AlPd2Pt in Fmmm, substitutional Sn impurity at the Al site (Sn_Al), 1 in 8 by r2SCAN+rVV10 (remark: doubtful: it includes the strain energy of another functional's geometry) => energy of substitution 0.92 eV
SnSi5C4Ge2 in Pmm2, As substituting for C (site 1 of 4), 1 in 16 by DFT-PBEsol => energy of substitution 0.59 eV
PdCrAs in Pnma, (001)-oriented surface, 15.1 Å film by DFT-PBEsol (remark: doubtful: the result may have an error that comes from the set-up or the analysis) => maximum local spin moment 3.118 μB
monoclinic VLaO4, substitutional In impurity at the vanadium site (In_V), 12.5% In by DFT-HSE06 => theoretical width of the largest electronic gap close to E_F 2.414 eV, theoretical E_gap (HOMO-LUMO) 2.414 eV, total spin moment m_s of the cell 2 μB, maximum local spin moment 0.838 μB; vs measured: undoped VLaO4 (monoclinic monazite, P21/c): band gap = 3.4 eV (powder, 300 K, diffuse reflectance)
PdCu8 in I4/mmm by DFT-PBEsol => average volume per atom 11.8 Å3/atom
RhIr4La2Ge3 in P-4m2, neutral La vacancy (V_La), 30-atom cell, from the pure elements by PET-OMAD-S (machine-learned potential) => E_f 4.57 eV
CuAg5 in P4/mmm, (110)-oriented surface, 8.1 Å film by DFT-r2SCAN (remark: doubtful) => density of states within about 0.2 eV of the Fermi energy 0.281 states/eV per atom
IrZn8, (100) film, about 8 Å thick ({110} on the underlying cubic axes), with Hg for the outermost Zn by DFT-r2SCAN => electron work function 4.24 eV
NiZn5 in Amm2 by r2SCAN+rVV10 => density of states within about 0.4 eV of the Fermi energy 0.299 states/eV per atom
Sn2Ag3Au4 in C2/m, (100)-oriented surface, 17.5 Å film by DFT-PBEsol => density of states within about 0.2 eV of the Fermi energy 0.327 states/eV per atom
ordered Sn0.125Si0.875C in R3m by DFT-PBEsol => enthalpy of formation -0.07 eV/atom
InAl4As2Sb3 in Cm, (010) surface, 4.3 Å film by HSE12 => electron affinity 3.38 eV
CrMoC in P3m1, neutral Cr antisite on the Mo site (Cr_Mo), 27-atom cell, from the pure elements by PET-OMat-S (machine-learned potential) => E_f 0.14 eV
MgRb2HF3 in Immm, (100)-oriented surface, 10.1 Å film by DFT-r2SCAN => electron affinity 0.38 eV
PdF4 in Cmce, two-dimensional structure, 3 layers by r2SCAN+D3(BJ)-ATM => density of states within about 0.2 eV of the Fermi energy 0.441 states/eV per atom
Li5AlS4 in P21/m, Ge substituting for Al, 1 in 4 by DFT-PBEsol => theoretical width of the largest electronic gap close to E_F 1.657 eV, theoretical E_gap (HOMO-LUMO) 0.081 eV
Sn2In6Ag2AuCu5 in Fmm2 by DFT-r2SCAN => energy of mixing ΔE_mix (reference states: Au3AgIn3Sn and Cu3AgIn3Sn, both in space group Pmm2) 10.15 meV/atom
Al2CuMo4Nb in Pm by DFT-r2SCAN => cell length a 4.892 angstrom, unit-cell edge length b 4.919 angstrom, lattice constant c 5.072 angstrom, mass per unit volume 8.084 g/cm3, average nearest-neighbor distance 2.523 angstrom, average distance between Cu and its 14 nearest neighbours 2.882 angstrom
ordered GaP0.375As0.5Sb0.125 in Pm, substitutional Se impurity at the As site (Se_As) (site 2 of 4), 1 in 8 by DFT-HSE06 => theoretical width of the largest electronic gap close to E_F 0.732 eV, theoretical E_gap (HOMO-LUMO) 0.000 eV
ordered ZnS0.25Se0.75 in P3m1, neutral interstitial Cu atom (Cu_i), 32-atom cell by DFT (LDA) (remark: doubtful: the moment doesn't fit the electron count, so bands are partly filled on this k-mesh) => total spin moment m_s of the cell 0.667 μB, maximum local spin moment 0.191 μB
AuFe3N in Pm-3m by OFR2 => density of states within about 0.4 eV of the Fermi energy 0.793 states/eV per atom, spin polarisation in the vicinity of the Fermi level -65.22 %, maximum local spin moment 2.491 μB
Sc3YMg3 in P63/m, (0001)-oriented surface, 5.2 Å film by DFT-r2SCAN => electron work function 3.60 eV
W2V in I4/mmm, (001)-oriented surface, 18.5 Å film by r2SCAN+rVV10+SOC => density of states within about 0.2 eV of the Fermi energy 0.779 states/eV per atom
Co9B2Si4 in I-42m by r2SCAN+rVV10 => density of states within about 0.4 eV of the Fermi energy 0.453 states/eV per atom, spin polarisation in the vicinity of the Fermi level -17.01 %, maximum local spin moment 0.864 μB
CoVZr in Imma by PET-OMat-S (machine-learned potential) => θ_D^el 351.5 K
CuAgK2F6 in I4/mmm, neutral K vacancy (V_K), 30-atom cell by DFT-r2SCAN (remark: doubtful: the cells may differ in a second way, such as a distortion that only some of them made, so their differences needn't come from the stated change) => density of states within about 0.4 eV of the Fermi energy 0.295 states/eV per atom
ZnSc2 in I4/mmm, (100)-oriented surface, 9.8 Å film by DFT-r2SCAN => average nearest-neighbor distance 2.856 angstrom, film thickness measured between the outermost atomic centers 8.210 angstrom, shortest nearest-neighbor distance 2.810 angstrom
Cr2As in P4/nmm by OFR2 (remark: doubtful) => net magnetization 0.21 Bohr magnetons per atom
IrF4 in Fdd2, (010)-oriented surface, 14.3 Å film by DFT-HSE06 => net magnetization 0.33 Bohr magnetons per atom
CsLiTeCl6 in P312 by DFT-HSE06 => theoretical VBM–CBM gap 3.94 eV
Pd2Ni12Ge7 in P-6, neutral Ni-on-Ge antisite (site 1 of 3), 42-atom cell by DFT-r2SCAN => density of states within about 0.4 eV of the Fermi energy 0.530 states/eV per atom, spin polarisation in the vicinity of the Fermi level -17.07 %, total spin moment m_s of the cell 2.459 μB, maximum local spin moment 0.981 μB
Pt2B, film, in (10-11) orientation,, about 10 Å thick, with Au for the outermost Pt by MS1 => density of states within about 0.2 eV of the Fermi energy 0.293 states/eV per atom